First-principles data

When MgCdNF (P3m1) is calculated with GGA-PBEsol, the density is 4.608 g/cm³, the mean distance to the nearest neighbour is 2.046 Å, the lattice constant a is 3.510 Å, the lattice constant c is 5.735 Å and the mean distance from the Cd site to its first shell of neighbours is 2.061 Å. When CuBiO3 (R-3c) is calculated with GGA-PBE, the density is 7.772 g/cm³, the mean distance to the nearest neighbour is 1.968 Å, the lattice constant a is 5.583 Å, the lattice constant c is 15.22 Å and the mean distance from the Cu site to its 3 nearest neighbours is 1.901 Å. When cubic barium disilicide is calculated with GGA-PBE, the density is 4.170 g/cm³, the mean distance to the nearest neighbour is 2.772 Å, the lattice constant a is 6.755 Å and the mean distance from the Ba site to its 8 nearest neighbours is 3.406 Å. When it is measured, a = 6.715 Å (cubic SrSi2 type, metastable phase). When BaSi2 (orthorhombic BaSi2 type, Pnma) is measured, the density is 3.54 g/cm³. We ran GGA-PBEsol on TaNbGe4 (P2) and found that its density is 9.859 g/cm³, its mean distance to the nearest neighbour is 2.655 Å, its lattice constant a is 4.942 Å, its lattice constant b is 8.554 Å, its lattice constant c is 6.746 Å and its β of the conventional cell is 90.00 °. We ran GGA-PBEsol on B3 silver chloride (remark: doubtful) and found that its density is 4.663 g/cm³. Experimentally, AgCl (Fm-3m) has a density of 5.56 g/cm³ (single crystal, 293 K). We ran GGA-PBEsol on tantalum monoboride (TaB) (Fm-3m) and found that its density is 13.43 g/cm³, its mean distance to the nearest neighbour is 2.280 Å, its lattice constant a is 4.561 Å and its mean distance from the B site to its 6 nearest neighbours is 2.280 Å. Experimentally, TaB (orthorhombic, Cmcm) has a density of 14.2 g/cm³ (298 K). When GeGa (I-4m2) is calculated with GGA-PBE, the density is 6.145 g/cm³, the mean distance to the nearest neighbour is 2.683 Å, the lattice constant a is 5.169 Å, the lattice constant c is 2.879 Å and the mean distance from the Ge site to its 6 nearest neighbours is 2.748 Å. When palladium diphosphide (PdP2) (C2/c) is calculated with GGA-PBEsol, the density is 5.679 g/cm³, the mean distance to the nearest neighbour is 2.251 Å, the lattice constant a is 6.778 Å, the lattice constant b is 5.848 Å, the lattice constant c is 5.860 Å and the β of the conventional cell is 122.0 °. Experiment gives it a density of 5.638 g/cm³ (x-ray). We ran GGA-PBEsol on fcc Sb (Fm-3m) and found that its density is 7.711 g/cm³, its mean distance to the nearest neighbour is 3.335 Å, its lattice constant a is 4.716 Å and its mean distance from the Sb site to its 12 nearest neighbours is 3.335 Å. When it is measured, a = 4.61 Å (diffraction). When Sb (grey, R-3m) is measured, the density is 6.68 g/cm³ (293 K). We ran GGA-PBE on Li2SbNbO6 (R3) and found that its density is 5.027 g/cm³, its mean distance to the nearest neighbour is 1.977 Å, its lattice constant a is 5.185 Å, its lattice constant c is 13.81 Å and its mean distance from the Sb site to its 6 nearest neighbours is 2.007 Å. When Sr2ZrTiO6 (P4mm) is calculated with GGA-PBE, the density is 5.016 g/cm³, the mean distance to the nearest neighbour is 2.094 Å, the lattice constant a is 5.696 Å, the lattice constant c is 4.187 Å and the mean distance from the Sr site to its 12 nearest neighbours is 2.896 Å. When AlSb2PTe5 (P-3m1) (P-3m1 order with 33% unlike pairs) is calculated with rev-vdW-DF2, the density is 6.025 g/cm³, the mean distance to the nearest neighbour is 2.949 Å, the lattice constant a is 4.222 Å and the lattice constant c is 33.54 Å.